Simulation summary

Crystal; Symmetry; System; observed; Theory; Remark; Result
CaAgAs; No. 194; +3% [11-20] uniaxial strain; -; r2SCAN meta-GGA; -; "lattice constant c 7.760 Å; density 5.441 g/cm³; mean distance to the nearest neighbour 2.777 Å; shortest distance from As to its first shell of neighbours 2.585 Å; longest distance from As to its first shell of neighbours 2.606 Å; mean transverse strain -0.829 %"
ThHg2; No. 194; -1.2% (10-10) biaxial strain; unstrained ThHg2 (CaIn2 type, P63/mmc): a = 4.822, c = 7.438 Å; r2SCAN meta-GGA; -; "lattice constant c 7.508 Å; density 13.72 g/cm³; mean distance to the nearest neighbour 2.981 Å; shortest distance from Hg to its first shell of neighbours 2.870 Å; longest distance from Hg to its first shell of neighbours 3.625 Å; strain normal to the (10-10) plane 1.169 %"
CuAlAsBr; No. 24; +1.6% (001) biaxial strain; -; GGA-PBE; doubtful; "lattice constant c 11.27 Å; strain normal to the (001) plane -1.527 %"
B2NSb; P-6m2; -; -; rev-vdW-DF2; doubtful; lattice constant c 6.399 Å
FeNiO2; C2/m; -; -; GGA-PBE; doubtful; "lattice constant c 5.157 Å; mean distance to the nearest neighbour 2.095 Å; shortest distance from O to its first shell of neighbours 2.090 Å"
ScCu2PS2; No. 139; -3% [100] uniaxial strain; -; GGA-PBEsol; -; "lattice constant c 15.89 Å; density 4.217 g/cm³; mean distance to the nearest neighbour 2.381 Å; shortest distance from S to its first shell of neighbours 2.285 Å; longest distance from S to its first shell of neighbours 2.587 Å"
O3-nickel(IV) oxide; -; -; -; PBE+D3(BJ); doubtful; lattice constant c 14.42 Å
Hf5Al2C3; No. 166; -1.2% [11-20] uniaxial strain; -; GGA-PBE; -; "lattice constant c 51.23 Å; density 10.33 g/cm³; mean distance to the nearest neighbour 2.403 Å; shortest distance from Hf to its first shell of neighbours 2.222 Å; longest distance from Hf to its first shell of neighbours 2.353 Å; mean transverse strain 0.231 %"
ZrBeSi; P63/mmc; -0.75% biaxial strain in the (10-10) plane; "unstrained ZrBeSi (B8_2, P63/mmc): a = 3.722, c = 7.232 Å; unstrained ZrBeSi (filled NiAs type, P63/mmc): density = 4.95 g/cm³ (X-ray diffraction)"; r2SCAN meta-GGA; -; "lattice constant c 7.195 Å; density 4.943 g/cm³; mean distance to the nearest neighbour 2.362 Å; shortest distance from Zr to its first shell of neighbours 2.793 Å; longest distance from Zr to its first shell of neighbours 2.817 Å; strain normal to the (10-10) plane 0.380 %"
Sr2HfRuO6; I4/m; +1.2% uniaxial strain along [110]; -; GGA-PBE; -; "lattice constant c 8.108 Å; density 6.908 g/cm³; mean distance to the nearest neighbour 2.141 Å; shortest distance from O to its first shell of neighbours 1.995 Å; longest distance from O to its first shell of neighbours 2.086 Å; mean transverse strain -0.220 %"
HfTlAlBi2; P-4m2; -2.4% biaxial strain in the (100) plane; -; GGA-PBEsol; -; "lattice constant c 8.750 Å; density 9.164 g/cm³; mean distance to the nearest neighbour 2.959 Å; shortest distance from Bi to its first shell of neighbours 2.922 Å; longest distance from Bi to its first shell of neighbours 3.097 Å; strain normal to the (100) plane 2.022 %"
A-type Pr2O3; P-3m1; +2% biaxial strain in the (10-10) plane; "unstrained Pr2O3 (A-type (hexagonal La2O3 type), P-3m1): a = 3.85, c = 6 Å; unstrained Pr2O3 (hexagonal, P-3m1): density = 7.07 g/cm³ (printed as relative density)"; GGA-PBE; -; "lattice constant c 6.128 Å; density 7.030 g/cm³; mean distance to the nearest neighbour 2.358 Å; shortest distance from Pr to its first shell of neighbours 2.309 Å; longest distance from Pr to its first shell of neighbours 2.742 Å; strain normal to the (10-10) plane -2.076 %"
Zr2Ag; No. 139; -1% [100] uniaxial strain; unstrained Zr2Ag (I4/mmm): a = 3.246, c = 12.004 Å (diffraction); GGA-PBE; -; "lattice constant c 12.21 Å; density 7.500 g/cm³; mean distance to the nearest neighbour 3.043 Å; shortest distance from Ag to its first shell of neighbours 3.043 Å; longest distance from Ag to its first shell of neighbours 3.258 Å; mean transverse strain 0.352 %"
10H-zinc monosulfide; -; +2% (10-10) biaxial strain; "unstrained ZnS (phase not stated): density = 4.09 g/cm³ (Irtran 2); unstrained ZnS (wurtzite 10H, P63mc): a = 3.824, c = 31.2 Å"; GGA-PBE; -; "lattice constant c 32.08 Å; density 3.914 g/cm³; mean distance to the nearest neighbour 2.364 Å; shortest distance from S to its first shell of neighbours 2.364 Å; longest distance from S to its first shell of neighbours 2.392 Å; strain normal to the (10-10) plane -1.490 %"
ordered Ga0.5Al0.5As0.5Sb0.5; No. 160; -1% (10-10) biaxial strain; -; GGA-PBEsol; -; "lattice constant c 20.30 Å; density 4.792 g/cm³; mean distance to the nearest neighbour 2.501 Å; shortest distance from As to its first shell of neighbours 2.458 Å; longest distance from As to its first shell of neighbours 2.517 Å; strain normal to the (10-10) plane 0.664 %"
famatinite Ga0.75Al0.25As; -; +1% [100] uniaxial strain; -; GGA-PBEsol; -; "lattice constant c 11.34 Å; density 4.815 g/cm³; mean distance to the nearest neighbour 2.464 Å; shortest distance from As to its first shell of neighbours 2.462 Å; longest distance from As to its first shell of neighbours 2.469 Å; mean transverse strain -0.319 %"
AgPb3; No. 139; +0.75% (100) biaxial strain; -; GGA-PBEsol; -; "lattice constant c 9.603 Å; density 11.37 g/cm³; mean distance to the nearest neighbour 3.325 Å; shortest distance from Ag to its first shell of neighbours 3.323 Å; longest distance from Ag to its first shell of neighbours 3.403 Å; strain normal to the (100) plane -1.348 %"
LiVF5; No. 15; ISPIN = 1; -; GGA-PBEsol; -; "lattice constant c 7.425 Å; density 2.885 g/cm³; mean distance to the nearest neighbour 1.836 Å"
AlB2-type ScB2; P6/mmm; +1% uniaxial strain along [11-20]; "unstrained ScB2 (AlB2 type, P6/mmm): a = 3.146, c = 3.517 Å; unstrained ScB2 (hexagonal, P6/mmm): density = 3.67 g/cm³ (theoretical density)"; GGA-PBEsol; -; "lattice constant c 3.479 Å; density 3.720 g/cm³; mean distance to the nearest neighbour 2.037 Å; shortest distance from Sc to its first shell of neighbours 2.506 Å; longest distance from Sc to its first shell of neighbours 2.516 Å; mean transverse strain -0.117 %"
α-plumbous oxide; -; -; a = 3.97, c = 5 Å (PbO type); r²SCAN+D3(BJ); doubtful; lattice constant c 5.033 Å
Zr2Fe3Ga; No. 194; +1.6% (10-10) biaxial strain; -; GGA-PBEsol; -; "lattice constant c 8.183 Å; density 7.983 g/cm³; mean distance to the nearest neighbour 2.569 Å; shortest distance from Fe to its first shell of neighbours 2.379 Å; longest distance from Fe to its first shell of neighbours 2.941 Å; strain normal to the (10-10) plane -1.054 %"
C16 Zr2Ni; No. 140; +3% (100) biaxial strain; "unstrained Zr2Ni (I4/mcm): density = 7.234 g/cm³ (single crystal, 293 K); unstrained Zr2Ni (CuAl2 type, I4/mcm): a = 6.49, c = 5.27 Å"; r2SCAN meta-GGA; -; "lattice constant c 5.402 Å; density 7.152 g/cm³; mean distance to the nearest neighbour 2.704 Å; shortest distance from Ni to its first shell of neighbours 2.701 Å; longest distance from Ni to its first shell of neighbours 2.811 Å; strain normal to the (100) plane -3.807 %"
CoTiO3 (cobalt titanium trioxide); No. 148; +1.5% (10-10) biaxial strain; "unstrained CoTiO3 (R-3): density = 5 g/cm³; unstrained CoTiO3 (ilmenite type, R-3): a = 5.066, c = 13.918 Å (298 K, X-ray diffraction)"; GGA-PBE; -; "lattice constant c 14.21 Å; density 4.884 g/cm³; mean distance to the nearest neighbour 1.916 Å; shortest distance from Ti to its first shell of neighbours 1.877 Å; longest distance from Ti to its first shell of neighbours 2.137 Å; strain normal to the (10-10) plane -1.356 %"
La2ScAlO6; I4/m; +2% uniaxial strain along [100]; -; GGA-PBEsol; -; "lattice constant c 7.816 Å; density 6.181 g/cm³; mean distance to the nearest neighbour 2.030 Å; shortest distance from O to its first shell of neighbours 1.873 Å; longest distance from O to its first shell of neighbours 2.088 Å; mean transverse strain -0.469 %"